Computed values

When Cd$_{5}$S$_{3}$Se$_{2}$ (I$\bar{4}$m2) is calculated with r2SCAN meta-GGA, the hole effective mass m$_{h}$* harmonically averaged over directions is 0.323 mₑ.

When Cd$_{4}$Hg$_{2}$STe$_{5}$ (P3m1) is calculated with Stillinger-Weber (force field), the bulk elastic modulus is 46 GPa.

We ran PBE+U on Cs2MnO3 (Cmce) and found that its largest on-site spin moment is 3.140 Bohr magnetons.

When t-O$_{2}$Zr is calculated with MACE-MPA-0 (machine-learned potential), the mean atomic volume is 11.8 Å3/atom. In experiments on it, the volume is 11.13 Å³/atom (diffraction).

We ran DFT-LDA on MoNb$_{2}$S$_{8}$W (Pmm2) (+1% uniaxial strain along [100]) (remark: doubtful) and found that its N(E) within ~0.4 eV of E$_{F}$ is 0.442 states/eV per atom.

When tetragonal CoLa$_{2}$O$_{4}$ (I4/mmm) (no spin) is calculated with DFT (PBEsol) (remark: doubtful: the average over energy may be far from the value at the Fermi level itself, and can even change the other way), the N(E) within ~0.4 eV of E$_{F}$ is 0.355 states/eV per atom.

When B$_{3}$NP$_{2}$ (P3m1) is calculated with DFT (PBEsol) (remark: doubtful), the average high-frequency dielectric constant is 8.442 and the long-wavelength refractive index n$_{∞}$ averaged over polarisation directions is 2.905.

When Br$_{3}$Cl$_{3}$Rb$_{2}$Te (R3m) (+3% uniaxial strain along [11-20]) is calculated with HSE06@PBE, the computed VBM–CBM gap is 2.86 eV.

When a 2D sheet of CuO$_{2}$Sn (+0.8% biaxial strain in its plane) is calculated with DFT (PBEsol), the lowest optical-branch frequency at the BZ center (negative for an imaginary mode) is 151.2 cm⁻¹.

When C36 NbCo2 (P63/mmc) (at 20 GPa) is calculated with DFT (PBEsol), the mean atomic volume is 11.5 Å3/atom. In experiments on NbCo2 (Fd-3m) at ambient pressure, the volume is 12.95 Å³/atom (diffraction).

When BaO$_{6}$PbSn$_{2}$ (P4/mmm) (+1.6% uniaxial strain along [110], other dimensions held) is calculated with r2SCAN+rVV10, the computed VBM–CBM gap is 1.78 eV.

When AuPt (R$\bar{3}$m) (-0.8% biaxial strain in the (0001) plane) is calculated with optB88-vdW, the N(E) within ~0.2 eV of E$_{F}$ is 0.548 states/eV per atom and the mean Fermi velocity ⟨v$_{F}$⟩ is 6.695 10⁵ m/s.

We ran MACE-MPA-0 (machine-learned potential) on HfO$_{6}$Sr$_{2}$Zr (Pmm2) and found that its bulk elastic modulus is 142 GPa.

We ran r2SCAN meta-GGA on F$_{4}$KNiRb (P4/mmm) and found that its net magnetization is 0.00 μB/atom.

We ran HSE06@PBE on zinc-blende AlAs (+1% biaxial strain in the (001) plane) and found that its computed VBM–CBM gap is 2.03 eV. As measured, unstrained AlAs (F-43m) has a band gap of 2.23 eV (4 K).

When BaAl2ZrO6 (P4/mmm) is calculated with SCAN, the computed VBM–CBM gap is 2.12 eV.

We ran DFT (PBEsol) on Sr3ZnHF7 (Amm2) and found that its mass density is 4.308 g/cc, its average nearest-neighbor distance is 2.280 Å, its length of lattice vector a is 3.845 Å, its unit cell dimension b is 8.024 Å, its cell parameter along the c axis is 11.55 Å and its mean bond length between the Zn site and its 8 nearest neighbours is 2.291 Å.

We ran PET-OMat-S (machine-learned potential) on double perovskite Ba$_{2}$IrLaO$_{6}$ (R$\bar{3}$) (-1.2% biaxial strain in the (0001) plane) and found that its energy relative to the unstrained structure is 2.158 meV per atom and its average in-plane stress (tensile positive) is -1.638 GPa.

We ran PBE+D3(BJ) on SbNbS4 (P-6m2) (+2% biaxial strain in the (0001) plane, other dimensions held) and found that its N(E) within ~0.2 eV of E$_{F}$ is 0.712 states/eV per atom.

When AuCs$_{2}$O$_{6}$Pt (Fm$\bar{3}$m) is calculated with PW91, the formation energy is -0.49 eV/atom.

We ran DFT (PBEsol) on Ge$_{3}$Si (P3m1) (-1.5% uniaxial strain along [0001], other dimensions held) and found that its energy relative to the unstrained structure is 2.942 meV per atom and its uniaxial stress σ (positive in tension) is -2.744 GPa.

We ran PET-MAD-S 1.6 (machine-learned potential) on GaO$_{4}$V$_{2}$ (Fd$\bar{3}$m) (-2% biaxial strain in the (110) plane) and found that its energy relative to the unstrained structure is 6.823 meV per atom and its average in-plane stress (tensile positive) is -5.412 GPa.

We ran DFT (PBE) on In2AgSn (P4/mmm) and found that its formation energy is 0.02 eV/atom.

We ran DFT-LDA on GeHf$_{3}$N$_{8}$Sn$_{4}$ (Pm) (+0.5% biaxial strain in the (100) plane) and found that its hole effective mass m$_{h}$* harmonically averaged over directions is 0.638 mₑ, its energy relative to the unstrained structure is 0.226 meV per atom and its average in-plane stress (tensile positive) is 0.605 GPa.

When FeIn$_{2}$O$_{6}$Ru (R3) is calculated with r2SCAN meta-GGA (remark: doubtful), the net magnetization is 0.40 μB/atom.

When C$_{2}$NbSc (R$\bar{3}$m) (+1% biaxial strain in the (0001) plane, other dimensions held) is calculated with DFT (PBE), the computed VBM–CBM gap is 0.00 eV.

When NaTl2CrF6 (Fm-3m) is calculated with PBE+U, the formation energy is -2.71 eV/atom.

We ran PW91 on AgH$_{2}$LiO$_{2}$ (Pma2) (at 6 GPa) (remark: doubtful) and found that its m$_{e}$* is 0.51 mₑ.

We ran DFT-LDA on AlB$_{2}$Sb$_{3}$ (P$\bar{6}$m2) (remark: doubtful: it includes the strain energy of another functional's geometry) and found that its formation energy is 0.57 eV/atom.

We ran DFT (PBE) on GaAlP2 (P3m1) and found that its shear modulus (VRH average) is 47.96 GPa, its Young's modulus (Voigt–Reuss–Hill average) is 119.8 GPa, its elastic stiffness constant C$_{11}$ is 150.1 GPa, its elastic stiffness constant C$_{12}$ is 51.31 GPa and its elastic stiffness constant C$_{13}$ is 35.57 GPa.

We ran rSCAN on Ga$_{2}$Pt (P4/mmm) and found that its N(E) within ~0.2 eV of E$_{F}$ is 0.440 states/eV per atom and its mean Fermi velocity ⟨v$_{F}$⟩ is 8.064 10⁵ m/s.

When cubic perovskite O$_{3}$SnSr is calculated with DFT (PBE), the mean atomic volume is 13.9 Å3/atom. In the lab, O3SnSr (Pnma) shows a volume of 13.13 Å³/atom (diffraction).